Computed values

[r2SCAN] monoclinic Zn4TeSSe2 in No. 8: E_f = -0.78 eV atom⁻¹
[SevenNet-l3i5 (machine-learned potential)] chalcopyrite MgGeP2: average volume per atom = 22.6 Å³/atom
[vdW-DF-cx] MgLa2SiO6 in R-3: calculated E_g = 4.02 eV
[PBEsol] tetragonal Mn4Fe2GeSi in No. 115, -3.6% (001) biaxial strain (remark: doubtful): average volume per atom = 10.6 Å³/atom
[AK13] RbLi3In4H4 in Pm: calculated E_g = 0.42 eV
[TASK] R-Nb2O5 in No. 12, -2% (010) biaxial strain: hole eff. mass (directional harmonic avg.) = 1.942 m_e
[PBEsol] hexagonal Zr6RuSi2 (zirconium ruthenium silicide) in No. 189: E_f = -0.61 eV atom⁻¹
[HSE03] tetragonal Ir3Pt4Cu intermetallic in No. 123: density of states within about 0.2 eV of the Fermi energy = 0.947 states/eV per atom
[MACE-MPA-0+D3(BJ) (machine-learned potential)] orthorhombic CsMg3ZnPAs2 in No. 25, -1% (010) biaxial strain: strain-induced change in total energy = 0.926 meV atom⁻¹, average in-plane stress (tensile positive) = -0.633 GPa
[SOGGA11-X] monoclinic Bi2AlS4I in No. 12, +2% (001) biaxial strain: strong optical absorption onset E_onset at 10 μm⁻¹ = 4.473 eV, optical reflectance for 589 nm light = 20.47 %, n(589 nm) = 2.653, k at 589 nm = 0.000, n(193 nm) = 2.554, k at 193 nm = 2.696
[PET-OMat-S (machine-learned potential)] VMoSiC3 in P3m1: B_0 = 201 GPa
[HSE06] monoclinic Hf8Ni4As3P in No. 8, +0.75% (001) biaxial strain: density of states within about 0.4 eV of the Fermi energy = 0.450 states/eV per atom
[r2SCAN] tetragonal Tl2AsBi in No. 122: average volume per atom = 35.6 Å³/atom
[r²SCAN+D3(BJ)] triclinic C4H8N2O2Se in No. 2, +1.5% [010] uniaxial strain (remark: doubtful): effective mass of electrons = 3.80 m_e
[r2SCAN] chalcopyrite CuAlSe2 in No. 122, +1.5% (100) biaxial strain: average volume per atom = 21.8 Å³/atom [experiment: unstrained CuAlSe2 (I-42d): volume = 21.54 Å³/atom (diffraction)]
[LDA] tetragonal V3Al intermetallic in No. 123: average volume per atom = 13.2 Å³/atom
[r2SCAN] orthorhombic Au3InSb2 (gold indium antimonide) in No. 63, +2% [100] uniaxial strain: density of states within about 0.4 eV of the Fermi energy = 0.355 states/eV per atom, strain-induced change in total energy = 1.072 meV atom⁻¹, uniaxial stress (+ tensile, − compressive) = 0.809 GPa
[revTPSS] tetragonal Ta6Mo intermetallic in No. 139, at 1.5 gigapascals: density of states within about 0.2 eV of the Fermi energy = 1.180 states/eV per atom
[LDA] rhombohedral AlSCl in No. 160: average volume per atom = 21.9 Å³/atom
[PBEsol] rhombohedral Sc2InGaO6 (scandium indium gallium oxide) in No. 146, +1.5% strain along [11-20], no Poisson relaxation (remark: doubtful): hole eff. mass (directional harmonic avg.) = 1.932 m_e
[r²SCAN+rVV10] FeTi2Te4 in C2/m: density of states within about 0.2 eV of the Fermi energy = 0.764 states/eV per atom
[r2SCAN] tetragonal Y2O2Te in No. 139: static dielectric constant = 23.2
[SCAN0] rhombohedral BaSnO3 (barium tin oxide) in No. 148, at 10 gigapascals: calculated minimum direct energy gap = 6.307 eV [experiment: BaSnO3 (cubic perovskite, Pm-3m) at ambient pressure: smallest direct gap = 3.1 eV (single crystal, optical transmission)]
[MACE-MPA-0 (machine-learned potential)] TiFe4Al8 in I4/mmm, at 5 GPa: average volume per atom = 13.3 Å³/atom